Calculated properties

Cr₄MgSrO₈ (Imm2) by PBE+U -> magnetic moment per atom 0.86 μB/atom
VO2 (Fm-3m), at 6 GPa by PBE -> magnetic moment per atom 0.33 μB/atom
full-Heusler SnCo₂Ti by LDA -> magnetic moment per atom 0.39 μB/atom [experiment: saturation moment per atom = 0.4925 μB (L2_1 Heusler, 5 K, SQUID magnetometry)]
K2NiF4-type MnK₂F₄, biaxially strained by +1% in the (001) plane by HSE06 -> magnetic moment per atom 0.00 μB/atom
BiV₃Li₂O₈ (C2/c) by r²SCAN -> magnetic moment per atom 0.00 μB/atom
V₃C₂F (P4̄m2), (001) plane strained biaxially by +2.4%, remaining dimensions unchanged by PBE -> magnetic moment per atom 0.33 μB/atom
BiAlCr₂ (P2₁), biaxially strained by +3% in the (001) plane by LDA -> magnetic moment per atom 0.48 μB/atom
VSe2 (P-3m1) by PBE -> magnetic moment per atom 0.20 μB/atom
AlCrO₂Cl₂ (Pmm2), under uniaxial strain of +3% in the [010] direction, other dimensions fixed by LDA+U -> magnetic moment per atom 0.50 μB/atom
FeCo (I4₁/amd) by r²SCAN -> magnetic moment per atom 2.22 μB/atom [experiment: FeCo (phase not stated): saturation moment per atom = 2.4 μB (293 K)]
WVS3Se (P3m1), +2% uniaxial strain along [11-20] by PBE+D3(BJ) -> magnetic moment per atom 0.14 μB/atom
Ni₂Fe₅ (C2/m) by PBE -> magnetic moment per atom 1.86 μB/atom
Sn₂CoAg₅ (Pmm2), under 2.5 GPa pressure by BLYP -> magnetic moment per atom 0.15 μB/atom
Co₇Ir (P6̄m2), biaxially strained by +3% in the (0001) plane by PBE -> magnetic moment per atom 1.45 μB/atom
AlFe₂Co₄Ge (P4/nmm) by PBE -> magnetic moment per atom 1.35 μB/atom
CoMnSiO₄ (Pnma) by r²SCAN -> magnetic moment per atom 0.00 μB/atom
NiPtCoFe (Pm), uniaxial [100] strain of -1.5% by r²SCAN -> magnetic moment per atom 1.46 μB/atom [experiment: unstrained Fe0.25Co0.25Ni0.25Pt0.25 (alloy, Fm-3m): saturation moment per atom = 1.456 μB (50 K, isothermal magnetization curve)]
CoCl₂, sheet by revPBE -> magnetic moment per atom 1.00 μB/atom
Sc2FeAl3 (R-3m) by PBE -> magnetic moment per atom 0.23 μB/atom
Cr7MnO12 (R-3) by r²SCAN -> magnetic moment per atom 1.25 μB/atom
La2Mn3Ge5 (Ibam) by PBE -> magnetic moment per atom 0.18 μB/atom
Ru₂Gd (Fd3̄m), biaxially strained by +2.4% in the (001) plane by LAK (remark: doubtful) -> magnetic moment per atom 1.82 μB/atom [experiment: unstrained Ru2Gd (MgZn2 type, P63/mmc): saturation moment per atom = 2.1 μB (0 K)]
Nb₃Ti₂C₂N₃ (Amm2) by PBE -> magnetic moment per atom 0.03 μB/atom
Co₃FeGe₂O₈ (C2/m) by r²SCAN -> magnetic moment per atom 0.07 μB/atom
stannite SnMnCu₂S₄ by LDA -> magnetic moment per atom 0.60 μB/atom [experiment: saturation moment per atom = 0.5875 μB (in a saturating field, 1.4 K, vibrating-sample magnetometry)]
CrMoB₄ (P6/mmm), under uniaxial strain of +2.25% in the [11̄00] direction, other dimensions fixed by PBE -> magnetic moment per atom 0.00 μB/atom
half-Heusler MnPtSn (F-43m) by LAK -> magnetic moment per atom 1.24 μB/atom [experiment: saturation moment per atom = 1.17 μB (ground state)]
MoZrBa₂O₆ (Fm3̄m) by PW91 -> magnetic moment per atom 0.08 μB/atom
H₄MnO₂Br₂ (C2/m) by HSE06 (remark: not the ground state) -> magnetic moment per atom 0.56 μB/atom
trirutile Ta₂CoO₆, ferromagnetic (001) planes stacked antiferromagnetically by PBEsol -> magnetic moment per atom 0.00 μB/atom
Ni₃Pd (Cmmm), uniaxial [001] strain of +0.5% by PBE -> magnetic moment per atom 0.59 μB/atom [experiment: unstrained Ni0.75Pd0.25 (alloy, Fm-3m): saturation moment per atom = 0.59 μB]
SnCr₃As₇ (P1̄) by PBE -> magnetic moment per atom 0.00 μB/atom